When orthorhombic Nb1 P1 Re1 [Pnma, #62] (on the lattice of NbMnP) is calculated with LAK, the DOS near EF (about ±0.4 eV) is 0.655 states/eV per atom. When Na2MnNiO4 [I-4m2] is calculated with PET-OMat-S (machine-learned potential), the second-order elastic constant C44 is 53.93 GPa. We ran PW91 on NbW2Mo [Pmmm] and found that its DOS near EF (about ±0.2 eV) is 0.442 states/eV per atom and its average band velocity magnitude at EF is 7.465 10⁵ m/s. We ran DFT (PBE) on tetragonal vanadium monoxide [I4/mmm, #139] and found that its DOS near EF (about ±0.4 eV) is 0.571 states/eV per atom and its maximum site-projected spin moment is 1.749 Bohr magnetons. We ran PET-MAD-S 1.6 (machine-learned potential) on trigonal B1 Ga1 P1 Sb1 [P3m1, #156] (-0.8% biaxial strain in the (10-10) plane) and found that its strain energy Es is 1.544 meV/atom and its avg. in-plane stress (+ = tension) is -1.698 GPa. We ran DFT (PBEsol) on alpha-tungsten carbide (-4.5% biaxial strain in the (0001) plane) and found that its V/N is 9.6 Å3/atom. Experimentally, unstrained WC (P-6m2) has a volume of 10.38 Å³/atom (diffraction). When trigonal Hf1 S5 Se1 Sn2 [P3m1, #156] is calculated with DFT-LDA, the effective mass of electrons is 0.48 m₀. When orthorhombic Mo1 Nb3 Se8 [Pmm2, #25] (-1.5% biaxial strain in the (010) plane) is calculated with rev-vdW-DF2 (remark: doubtful: the k-mesh, or the interpolation on it, may be too coarse), the DOS near EF (about ±0.4 eV) is 0.636 states/eV per atom.